Calculated properties

## monoclinic Co₇AuIn₄ (#10), substitutional aluminum on the indium site (next to 1 Au, 10 Co and 3 In), substituted fraction x = 1/8
r²SCAN results
energy of substitution: -1.4 eV

## rhombohedral GeBi₂Te₄ (#166)
HSE results
computed band gap: 0.9 eV
measured: band gap = 0.18 eV

## rhombohedral ordered Sn₀.₅Ge₀.₅S₀.₅Se₀.₅ (#160), (11-20) slab, 6.0 Å thick film
r²SCAN results
computed band gap: 0.9 eV

## orthorhombic ordered Ta₀.₁₂₅Nb₀.₈₇₅N (#42), neutral vacant nitrogen site (site 3 of 3), 32-atom host supercell
r²SCAN results
average outward breathing displacement of the defect's nearest neighbours: 0.014 Å
largest displacement magnitude among host-lattice atoms: 0.021 Å

## hexagonal VTaSe₄ (#187), neutral vacant vanadium site, 24-atom host supercell
LDA results
electronic density of states near the Fermi level (within about 0.4 eV): 0.698 states/eV per atom

## monoclinic Al₅CuNi₄ (#12)
GGA-PBE results
computed band gap: 0.0 eV

## 2H-MoTe₂, two-dimensional crystal, N = 3 layers
LDA results
me*: 0.53 mₑ

## orthorhombic TiTaAl₄ (#38)
GGA-PBE results
ΔEf: -0.3 eV per atom

## monoclinic ordered GaAs₀.₈Sb₀.₂ (#8), substitutional selenium on the arsenic site (site 2 of 4), substituted fraction x = 1/12
GGA-PBEsol results
remark: doubtful: it includes the strain energy of another functional's geometry
energy of substitution: 0.2 eV

## orthorhombic ordered Al₀.₅Ga₀.₅P₀.₅As₀.₅ (#25), neutral native aluminum interstitial, 32-atom host supercell
optB88-vdW results
computed max. energy gap near EF: 0.238 eV
computed ε(lowest unoccupied) − ε(highest occupied): 0.000 eV

## hexagonal Au₂CdInSn (#187), substitutional silver on the indium site (site 2 of 2), Ag doping level: 25%
GGA-PBEsol results
electronic density of states near the Fermi level (within about 0.4 eV): 0.385 states/eV per atom

## trigonal NbWS₃Se (#156), substitutional vanadium on the niobium site, substituted fraction x = 1/4
PBE+D3(BJ) results
electronic density of states near the Fermi level (within about 0.4 eV): 0.344 states/eV per atom
spin polarization near the Fermi level: -5.62 %
M_tot per cell: 1.961 μ_B
maximum spin magnetic moment on a single atom: 0.751 μ_B

## cubic Y₂CaSe₄ (#227)
MACE-MPA-0+D3(BJ) (machine-learned potential) results
ΔEf: -1.9 eV per atom

## orthorhombic BaPbZr₂O₆ (#38), neutral native barium interstitial, 30-atom host supercell
GGA-PBEsol results
computed max. energy gap near EF: 1.645 eV
computed ε(lowest unoccupied) − ε(highest occupied): 0.261 eV

## rhombohedral InSbTe₃ (#160), two-dimensional crystal, N = 3 layers
PBE+D3(BJ) results
remark: doubtful
vacuum work function: 4.5 eV

## 3R-NbS2 (R3m), sheet, 3 layers
optB88-vdW results
vacuum work function: 6.3 eV

## trigonal ordered Mg₀.₅Zn₀.₅O (#156), (11-20) slab, 4.9 Å thick film
HSE06@PBE results
CBM depth below vacuum: 3.2 eV

## orthorhombic InGaAlSb₃ (#44)
B3LYP results
computed max. energy gap near EF: 1.437 eV
computed ε(lowest unoccupied) − ε(highest occupied): 1.437 eV

## hexagonal HfNb₃C₂N₂ (#187), substitutional boron on the nitrogen site, substituted fraction x = 1/8
GGA-PBE results
remark: doubtful
energy of substitution: 2.2 eV

## monoclinic ordered W₀.₅Mo₀.₅S₁.₅Se₀.₅ (#6)
PBE+D3(BJ) results
ΔEf: -0.9 eV per atom

## WC-type VN, (11-20) slab, 4.1 Å thick film
RPBE results
vacuum work function: 3.8 eV
measured: VN (Fm-3m): work function = 3.56 eV

## monoclinic Na₃Li₃ZnGa₂ (#8)
GGA-PBEsol results
electronic density of states near the Fermi level (within about 0.4 eV): 0.413 states/eV per atom
ΔE_mix vs. C2/m Na₆ZnGa₂ and C2/m Li₆ZnGa₂: 44.70 meV per atom

## Ba2SrPt3Sb3 (R32)
GGA-PBEsol results
electronic density of states near the Fermi level (within about 0.4 eV): 0.550 states/eV per atom

## calcite-type InBO₃ (#167)
GGA-PBEsol results
unit cell dimension a: 4.847 Å
unit-cell parameter c: 15.44 Å
density ρ: 5.508 g/cm3
mean nearest-neighbour distance: 1.539 Å
mean In–neighbor distance (6 nearest neighbors): 2.167 Å
measured: a = 4.823, c = 15.456 Å (calcite type)

## Hf₂ZrS₆, neutral vacant hafnium site in a sheet, 36-atom host supercell
HSEsol results
remark: doubtful: the cell's symmetry or starting geometry may have kept it from a lower structure
computed max. energy gap near EF: 0.983 eV
computed ε(lowest unoccupied) − ε(highest occupied): 0.000 eV
M_tot per cell: 4 μ_B
maximum spin magnetic moment on a single atom: 0.357 μ_B

## rhombohedral K₄ZnP₂ (#166), (0001) biaxial strain, ε∥ = +1%
GGA-PBEsol results
unit cell dimension a: 5.633 Å
unit-cell parameter c: 25.83 Å
measured: unstrained K4ZnP2 (R-3m): a = 5.664 Å (single crystal, single-crystal X-ray diffraction)

## Cs3ScV2O8 (P-3m1), neutral O vacancy (2-fold site), 28-atom cell, from the pure elements
vdW-DF-cx results
remark: doubtful: it includes the strain energy of another functional's geometry
ΔEf: 5.3 eV

## cubic Al (#225), (001) slab, 4.0 Å thick film
optB88-vdW results
vacuum work function: 4.6 eV
measured: work function = 4.41 eV (fcc, (001) face)

## rutile MoO₂ (#136), (001) slab, 5.4 Å thick film
GGA-PBEsol results
γ_surf: 1.5 J/m^2

## rock-salt CaSe (Fm-3m)
PBE+D3 results
ΔEf: -2.1 eV per atom
measured: formation enthalpy = -368.4 kJ/mol

## MgAg2Cd (Fm-3m), (110) surface, 4.7 Å film
GGA-PBEsol results
γ_surf: 0.9 J/m^2

## tetragonal SnSi₅ (#119), (100) slab, H-capped slab of thickness 4.0 Å
GGA-PBEsol results
CBM depth below vacuum: 3.3 eV